Computed values

formula; symmetry; case; measured; functional; remark; volume [Å³/atom]
orthorhombic GaAl2P3; Cmc21; Cmc21 atomic arrangement with 33% mixed pairs; -; GGA-PBE; -; 20.9
4H-SiC; P63mc; -1.5% biaxial strain in the (0001) plane; unstrained SiC (R3m): volume = 10.33 Å³/atom (diffraction); PET-OMat-S (machine-learned potential); -; 10.2
WF3; R-3c; -; -; CHGNet 0.3.0 (machine-learned potential); doubtful: it relaxed to a cell whose proportions differ from the given one's by over 8%; 17.2
ZrTiSi4; F222; -; -; GGA-PBE; -; 15.5
Cd5Zn2S7; R3m; -; -; GGA-PBEsol; -; 23.2
trigonal Mg3Zn3S5Se; P3m1; uniaxially strained by -2.25% along [11-20]; -; r²SCAN; -; 21.4
MgZn4S5; R3m; -3.6% uniaxial strain along [11-20]; -; GGA-PBEsol; -; 19.6
GaNbC2; P63mc; -; -; GGA-PBEsol; -; 13.1
orthorhombic GaAl2AsSb2; Imm2; at 3 gigapascals; -; GGA-PBEsol; -; 25.7
α-thallium; -; +1% isotropic strain within the (0001) plane; unstrained Tl (P63/mmc): volume = 28.57 Å³/atom (297 K, diffraction); r²SCAN; doubtful: the k-mesh, or the interpolation on it, may be too coarse; 30.6
InAlPAs; R3m; -; -; PBEsol+D3; -; 24.0
MoCoSi; F-43m; -; -; GGA-PBE; -; 14.2
alpha-sodium metavanadate; -; -; NaVO3 (Cc): volume = 13.74 Å³/atom (diffraction); PET-MAD-S 1.6 (machine-learned potential); -; 13.8
rock-salt aluminum nitride; -; -; AlN (P63mc): volume = 10.43 Å³/atom (diffraction); PW91; -; 8.4
monoclinic In4Ga2PAs5; C2; +0.75% isotropic strain within the (001) plane; -; SevenNet-0 (machine-learned potential); -; 27.2
rhombohedral Mg2AsCl; R3m; uniaxially strained by +2.25% along [0001]; -; PET-OMAD-S+D3(BJ) (machine-learned potential); doubtful: it relaxed to a cell whose proportions differ from the given one's by over 8%; 24.6
rhombohedral ordered PbS0.8Se0.2; R-3m; -; -; GGA-PBE; -; 27.7
copper; -; -; volume = 11.81 Å³/atom (diffraction); LDA; -; 10.8
BaPtP; P213; -; -; PET-OMAD-S (machine-learned potential); -; 23.0
hexagonal ordered Mo0.5W0.5N; P-6; -; -; GGA-PBE; -; 11.0
orthorhombic NbRu2IrO8; Imm2; at 10 gigapascals; -; r2SCAN+D3(BJ)-ATM; -; 10.5
Ta3Zr2NbN3; Cm; -; -; GGA-PBEsol; -; 13.8
TiMoN2; P-6; -; -; PET-OMat-S (machine-learned potential); -; 10.6
rock-salt lithium chloride; -; -; volume = 17.00 Å³/atom (diffraction); GGA-PBEsol; -; 16.2
monoclinic Fe3MnPt3Ni; P2/m; -; -; MACE-MPA-0 (machine-learned potential); -; 13.7
Mg2TiSiO6; R3; -; -; r²SCAN; -; 9.4
hcp Ru; P63/mmc; -; volume = 13.55 Å³/atom (diffraction); GFN1-xTB (tight binding); -; 14.1
orthorhombic Au2Cu2In3Sn; Pmm2; -; -; PET-OMat-S (machine-learned potential); -; 20.3
Pt; Fm-3m; -; volume = 15.08 Å³/atom (diffraction); GGA-PBE; -; 15.6
monoclinic tungsten diphosphide; -; uniaxially strained by +1.2% along [001]; unstrained WP2 (C2/m): volume = 14.60 Å³/atom (diffraction); LDA; -; 14.4
orthorhombic Mn2Tl2O5; Cmc21; -; -; PBE+U; -; 13.3
Nb7Co6; R-3m; -; -; GGA-PBEsol; -; 13.8